When hexagonal SiSn3Zr5 [P63/mcm, hexagonal] is calculated with r2SCAN+rVV10, the net magnetic moment is 0.00 μB/atom.
When cubic ScTe [Fm-3m, cubic] is calculated with DFT (r2SCAN), the bulk modulus is 68 GPa.
When cubic Ca3Ga2Ge3O12 [Ia-3d, cubic] (temperature: 300) is calculated with Boltzmann equation in PET-MAD, on a structure that the potential relaxed and DFT didn't, the share of the lattice thermal conductivity that is tunnelling between modes at 300 K by the Boltzmann equation in a learned potential is 14.00 %, the share of the heat-carrying phonons' scattering that is by four-phonon collisions at 300 K by the Boltzmann equation in a learned potential is 3.0 %, the free path beyond which half of the heat is carried at 300 K by the Boltzmann equation in a learned potential is 69.9 nm, the lattice thermal conductivity along a at 300 K by the Boltzmann equation in a learned potential is 7.35 W/(m K), the lattice thermal conductivity along b at 300 K by the Boltzmann equation in a learned potential is 7.35 W/(m K) and the lattice thermal conductivity along c at 300 K by the Boltzmann equation in a learned potential is 7.35 W/(m K).
When orthorhombic Ag3Li13 [Amm2, orthorhombic] is calculated with DFT (r2SCAN), the formation energy is -0.07 eV/atom.
We ran DFT (r2SCAN) on Ba4Sn2Bi5 [P2/m] and found that its density is 7.21 g/cm³, its energy above competing phases is 39 meV/atom, its cohesive energy is 3.17 eV/atom and its states at Fermi level is 0.45 per eV per atom.
We ran r2SCAN+rVV10 with independent particles and HSE06's gap on trigonal AlCaHSi [P3m1, trigonal] and found that its spread of the onset of absorption between polarisations is 0.01 eV, its electronic permittivity by independent particles is 11.96, its limiting solar efficiency of a film 500 nm thick is 11.5 % and its absorption coefficient at 589 nm is 11.24 per μm.
When tetragonal GaNaTe4Zn2 [I-42m, tetragonal] is calculated with r2SCAN's bands fitted to HSE06's (with spin-orbit coupling), the band gap of the bands used, in HSE06 with spin-orbit coupling is 1.63 eV.
We ran DFT (r2SCAN) on cubic O3PbTi [Pm-3m, cubic] and found that its formation energy is -2.51 eV/atom. Measurements on O3PbTi (macedonite, P4mm) find a formation enthalpy of -1198.7 kJ/mol, or -2.4847 eV/atom (298.15 K).
When monoclinic Cd2O6TeTl2 [C2/m, monoclinic] is calculated with hybrid DFT (HSE06), the net magnetic moment is 0.00 μB/atom.
When tetragonal BaPSn [P4/nmm, tetragonal] is calculated with DFT (r2SCAN), the volume is 32.7 Å³/atom.
When Li2SnSiS4 [Cm] is calculated with r2SCANh, the calculated least direct gap is 3.02 eV, the calculated band gap with spin-orbit coupling is 2.81 eV, the density is 2.87 g/cm³ and the energy above competing phases is 14 meV/atom.
We ran DFT (r2SCAN) on gadolinium scandium gallium garnet (Ga3Gd3O12Sc2) and found that its volume is 12.4 Å³/atom.
When monoclinic Al2O15Ti7 [C2/m, monoclinic] is calculated with r2SCAN+DMFT at 600 K (remark: with mostly assumed scattering), the paramagnet's electronic thermal conductivity at 600 K by DMFT is 3.6 W/(m K).
We ran phonons at Γ and the response to a field (r2SCAN+rVV10) on Tl2CdSnTe4 [I-42m] (temperature: 900, carriers: electrons, doping: 19) and found that its static permittivity, as AMSET was given it is 28.3 and its polar phonon's effective energy is 9 meV.
When valentinite (O3Sb2) is calculated with r2SCANh, of the electrons alone, at long wavelengths, the birefringence is 0.179 and the refractive index is 2.130. Experimentally, O3Sb2 (Pccn) has a size of the birefringence of 0.17 (valentinite, single crystal) and a refractive index of 2.35 (valentinite, at 589 nm, anisotropic crystal).
When tetragonal AuHf3Re2 [P4/mmm, tetragonal] is calculated with DFT (r2SCAN), the formation energy is -0.48 eV/atom.
We ran DFT (r2SCAN) on trigonal Ag2La3Tl [P-3m1, trigonal] and found that its volume is 29.1 Å³/atom.
We ran r2SCANh on tetragonal MgP4Si2Zn [I-4, tetragonal] (remark: without LO-TO splitting) and found that its highest zone-center phonon frequency is 489 cm-1.
When ZnRuO4 [P2/c] is calculated with hybrid DFT (HSE06), the calculated band gap is 1.18 eV.
We ran DFT (r2SCAN) on MnFe5Ge3 [P-31m] (remark: the magnetic order is undecided) and found that its net magnetic moment is 1.25 μB/atom.
When triclinic Fe9O10 [P-1, triclinic] is calculated with HSE06, on the structure from r2SCAN+U, of the electrons alone, at long wavelengths, the birefringence is 0.308 and the refractive index is 2.392.
We ran DD-RSH-CAM with spin-orbit coupling on rhombohedral F6LaRh [R-3, rhombohedral] and found that its calculated band gap is 8.42 eV.
We ran hybrid DFT (HSE06) on monoclinic Ac5O12Pt2 [C2/m, monoclinic] and found that its calculated least direct gap is 0.62 eV.
When monoclinic EuI4Sn [P2/m, monoclinic] is calculated with DFT (r2SCAN), the volume is 45.0 Å³/atom.
We ran DFT (r2SCAN) on orthorhombic BaMg2O3 [Immm, orthorhombic] and found that its net magnetic moment is 0.00 μB/atom.
We ran AMSET without the carriers' screening of phonons (r2SCAN's bands fitted to HSE06's, with spin-orbit coupling) on Sb2TeS2 [R-3m] and found that its Seebeck coefficient with 10¹⁹ holes per cm³ at 600 K by AMSET is 464 μV/K, its rate at which polar phonons scatter holes in the pure crystal at 600 K is 177.8 per ps, its share of polar phonons in the pure crystal's scattering of holes at 600 K is 81 % and its conductivity with 10¹⁹ holes per cm³ at 600 K by AMSET is 23 S/cm.
When Ce3SbTe2 [P-3m1] is calculated with r2SCAN+rVV10, the calculated band gap is 0.00 eV.
When monoclinic O6Pb2SbY [C2/c, monoclinic] is calculated with Meep, on r2SCAN+rVV10 with the gap of HSE06, the efficiency of a flat lens's zone at 365 nm is 85.1 %.
When orthorhombic HfO2 [Pbcn, orthorhombic] is calculated with HSE06, on the structure from r2SCAN+rVV10, of the electrons alone, at long wavelengths, the refractive index in HSE06 is 2.031 and the birefringence in HSE06 is 0.064. Experimentally, HfO2 (phase not stated) has a refractive index of 1.95 (infrared).
We ran r2SCAN+rVV10 on Na2PdC2 [P-3m1] and found that its net magnetic moment is 0.00 μB/atom.
We ran hybrid DFT (HSE06) on rhombohedral Bi2Sn3Te6 [R-3m, rhombohedral] and found that its calculated least direct gap is 0.56 eV.
We ran hybrid DFT (HSE06) on Ruddlesden–Popper O7Sr3Ti2 [I4/mmm, tetragonal] and found that its calculated band gap is 3.44 eV. Measurements on it find an optical gap of 3.22 eV (taken as an indirect gap, at an unstated temperature, by photocurrent spectroscopy).